Task: estimate the MACE-MPA-0 (machine-learned potential) result for Sn2SSe (R-3m).
Answer: bulk modulus K 51 GPa

Q: What does r2SCAN give for ZrFe2BaO6 (P4/mmm) (remark: doubtful)?
A: The ΔHf is -2.20 eV/atom.

Q: What does PBEsol give for Rb2TeCl3Br3 (R3m) ([11-20] axis strained uniaxially by +3%)?
A: The V/N is 32.5 Å3/atom.

Measurements on MgSiN2 (Pna21) find a Poisson's ratio of 0.246 (powder), a longitudinal speed of sound of 10.33 km/s (polycrystal), a transverse speed of sound of 5.99 km/s (polycrystal) and a Debye temperature of 900 K (polycrystal, from elastic constants).
Q: What does PBEsol give for MgSiN2 (R3m)?
A: The C33 is 353.8 GPa, the C44 is 55.76 GPa, the Poisson's ratio (Voigt–Reuss–Hill average) is 0.282, the polycrystalline longitudinal sound velocity is 9.334 km/s, the aggregate shear-wave velocity VS is 5.146 km/s and the Debye temperature from elastic constants is 771.2 K.

Task: estimate the optB88-vdW result for BiPO2Se2 (Cmmm).
Answer: density of states within about 0.2 eV of the Fermi energy 0.326 states/eV per atom

Task: estimate the LDA result for TiCo2Bi (Fm-3m).
Answer: magnetic moment 0.21 μ_B/atom

Task: estimate the SevenNet-l3i5 (machine-learned potential) result for MnCdTe2 (Cm) ([100] axis strained uniaxially by +1.5%).
Answer: V/N 34.3 Å3/atom

Task: estimate the PBE result for layered perovskite Sr2MoO4 (I4/mmm).
Answer: V/N 14.4 Å3/atom

Q: What does HSE06@PBE give for RbLiNb2O6 (R32)?
A: The calculated direct band gap is 3.541 eV.

Task: estimate the PBE result for InGa4P5 (I-4) (remark: doubtful).
Answer: me* 0.11 m₀

Q: What does PET-OMat-S+D3(BJ) (machine-learned potential) give for ScSb3Se2Te4 (R3m)?
A: The minimum optical phonon frequency ω_min at the Γ point (imaginary modes negative) is 22.22 cm-1.

Task: estimate the PW91 result for In8As5Sb3 (Pmm2) (Pmm2 order with 54% unlike pairs) (remark: doubtful: it includes the strain energy of another functional's geometry).
Answer: E − E(Pm ordering) -1.354 meV atom⁻¹

Experimentally, MoFeCa2O6 (P21/c) has a saturation moment per atom of 0.37 μB (monoclinic double perovskite, ceramic, SQUID magnetometry).
Task: estimate the r2SCAN result for double perovskite MoFeCa2O6.
Answer: magnetic moment 0.00 μ_B/atom

Q: What does HSE06 give for WMoSe2Te2 (P3m1) (+1.5% uniaxial strain along [11-20], other dimensions held)?
A: The calculated electronic band gap is 0.91 eV.

Task: estimate the MACE-MPA-0 (machine-learned potential) result for GaAgCs2F6 (Fm-3m).
Answer: minimum optical phonon frequency ω_min at the Γ point (imaginary modes negative) 65.42 cm-1

Q: What does r2SCAN give for AgLaO2 (R-3m) (external pressure of 10 GPa)?
A: The minimum optical phonon frequency ω_min at the Γ point (imaginary modes negative) is 80.55 cm-1, the average high-frequency dielectric constant is 4.693, the direction-averaged n(0) is 2.166 and the birefringence n∥ − n⊥ relative to the optic axis is -0.096.